Calculated properties

r2SCAN+rVV10 predicts that triclinic C₂₄H₁₆N₂ (space group P1̄) has an energy above hull of 227 meV/atom, a cohesive energy of 5.44 eV/atom and a density of 1.36 g/cm³.

r2SCAN+rVV10 gives monoclinic C₂H₅K₂NO₅S₂ (space group P2₁/c) a volume of 12 Å³/atom. When C2H5K2NO5S2 (P21/c) is measured, the volume is 12.97 Å³/atom (293 K, diffraction).

r2SCAN shifted to the HSE06 gap gives rhombohedral K₄La₃PuO₈ (space group R3̄m) a refractive index at 589 nm (across c) of 1.96 and a refractive index at 589 nm (along c) of 1.82.

r2SCAN+U predicts that monoclinic Rb₂Cu₃F₈ (space group C2/m) has a calculated least direct gap of 2.55 eV.

r2SCAN meta-GGA predicts that cubic Zr₃Zn₂O (space group P4₁32) has a volume of 16 Å³/atom.

r2SCAN meta-GGA predicts that monoclinic TbP₅O₁₄ (space group P2₁/c) (remark: 4f levels left out) has a calculated least direct gap of 6.32 eV.

r2SCAN+U predicts that monoclinic LiCaTiF₆ (space group Cc) has a mean Bader basin volume (Li) of 2.9 Å³, a mean Bader basin volume (Ca) of 12.0 Å³, a mean Bader basin volume (Ti) of 8.0 Å³ and a mean Bader basin volume (F) of 15.1 Å³.

r2SCAN meta-GGA gives tetragonal Ta₂FeCo₉ (space group P4/mmm) a permittivity at 633 nm (ε1) of 3.2 and a permittivity at 633 nm (ε2) of 40.

r2SCAN meta-GGA gives rhombohedral LaMg₂Au₂Ge₂ (space group R3̄m) an absorption of a small sphere in water (400 to 700 nm) of 11 μm²/μm³ and an absorption of a small sphere in water (700 to 1350 nm) of 5.2 μm²/μm³.

r2SCAN meta-GGA predicts that hexagonal MgRuP (space group P6̄2m) has a wavelength (dip in reflectance) of 450 nm and a reflectance (dip in reflectance) of 38 %.

HSE06 hybrid DFT predicts that tetragonal CsRb₂TiF₇ (space group P4/mbm) has a calculated least direct gap of 5.02 eV and a calculated band gap with spin-orbit coupling of 5.01 eV.

r2SCAN+rVV10 predicts that monoclinic KGa₃I₈ (space group C2/m) has a mean Bader basin volume (K) of 24.6 Å³, a mean Bader basin volume (Ga) of 18.7 Å³ and a mean Bader basin volume (I) of 51.4 Å³.